First-principles data

## triclinic GaGe2SbTe6 (No. 1)
AMSET without the carriers' screening of phonons (r2SCAN's bands fitted to HSE06's, with spin-orbit coupling) results
Seebeck coefficient with 10¹⁹ holes per cm³ at 600 K by AMSET: 378 μV/K
rate at which polar phonons scatter holes in the pure crystal at 600 K: 92.8 per ps
share of polar phonons in the pure crystal's scattering of holes at 600 K: 88 %
conductivity with 10¹⁹ holes per cm³ at 600 K by AMSET: 33 S/cm

## tetragonal Mg4VO5 (No. 139), (001) facet
r2SCAN+U results
remark: may be polar
surface energy: 1.22 J/m2

## Ti5WO13 (C2)
HSE06 hybrid DFT results
formation energy: -2.93 eV/atom

## tetragonal Mg2CdZn2S5 (No. 119)
Boltzmann equation in r2SCAN results
share of the lattice thermal conductivity that is tunnelling between modes at 300 K by the Boltzmann equation in r2SCAN: 1.52 %
ratio of the best direction's lattice thermal conductivity to the worst's at 300 K by the Boltzmann equation in r2SCAN: 1.67
lattice thermal conductivity in its worst direction at 300 K by the Boltzmann equation in r2SCAN: 6.42 W/(m K)
mean width of the phonons, as a share of their frequency, at 300 K by the Boltzmann equation in r2SCAN: 1.37 %
mean lattice thermal conductivity at 300 K by the Boltzmann equation in r2SCAN: 9.30 W/(m K)
mean lattice thermal conductivity in r2SCAN at 300 K in grains of 20 nm: 2.7 W/(m K)

## orthorhombic MoBeSi (No. 43), (110) facet
GGA-PBEsol results
work function: 4.61 eV

## orthorhombic InGeSiP (No. 26)
r2SCAN, of the electrons alone, at long wavelengths results
birefringence: 0.074
refractive index: 3.442

## Rb2BiInO3F3 (R3m)
a learned potential, on a structure that the potential relaxed and DFT didn't results
volume by a learned potential, on a structure that it relaxed and DFT didn't: 16.43 Å³ per atom
formation energy by a learned potential, on a structure that it relaxed and DFT didn't: -2.019 eV per atom
energy above rivals by a learned potential, on a structure that it relaxed and DFT didn't: 170 meV per atom

## KOsO3 (R-3)
r2SCAN+rVV10 results
density: 6.30 g/cm³
energy above competing phases: 88 meV/atom
cohesive energy: 5.04 eV/atom

## triclinic CaV2O4 (No. 2)
r2SCAN+U results
density: 4.04 g/cm³
energy above competing phases: 48 meV/atom

## orthorhombic Mg4SiAs (No. 65), (311) facet
r2SCAN meta-GGA results
surface energy: 0.41 J/m2

## orthorhombic Mo2RuAl4B2 (No. 59)
a learned potential, harmonic, on a structure that the potential relaxed and DFT didn't results
lowest optical phonon at Γ (negative if imaginary) by a learned potential: 77 cm⁻¹
highest phonon at Γ without the LO shift by a learned potential: 760 cm⁻¹
lowest phonon among the waves that double the cell (negative if imaginary) by a learned potential: 39 cm⁻¹
most imaginary phonon (negative, or 0 if there is none) by a learned potential: 0 cm⁻¹
top of the phonon spectrum by a learned potential: 782 cm⁻¹
mean phonon frequency by a learned potential: 335 cm⁻¹

## Mg4P6N12Te (I-43m)
r2SCAN meta-GGA results
calculated band gap: 5.49 eV

## half-Heusler LuPtBi (F-43m)
r2SCAN+rVV10 results
net magnetic moment: 0.00 μB/atom

## monoclinic BaS2 (No. 15)
r2SCAN meta-GGA results
volume: 29.8 Å³/atom
experiment: volume 29.04 Å³/atom (diffraction)

## orthorhombic Li2AuAlSb2 (No. 33)
HSE06 hybrid DFT results
calculated least direct gap: 0.74 eV
density: 6.31 g/cm³

## hexagonal CaMgSn3O8 (No. 186)
r2SCAN meta-GGA results
net magnetic moment: 0.00 μB/atom